Calculated properties

| crystal | space group | method | volume [Å³/atom] | measured |
|---|---|---|---|---|
| hexagonal CuAlSe2 (copper aluminum diselenide) | P6_3/mmc, #194 | PET-MAD-S 1.6 (machine-learned potential) | 22 | CuAlSe2 (I-42d): volume 21.54 Å³/atom (diffraction) |
| orthorhombic Sr2MgSbAs | Cmc2_1, #36 | r²SCAN | 32 | - |
| orthorhombic NbRu2 | Immm, #71 | r²SCAN | 15 | - |
| rhombohedral BaPdAgCd | R3m, #160 | MACE-MPA-0 (machine-learned potential) | 28 | - |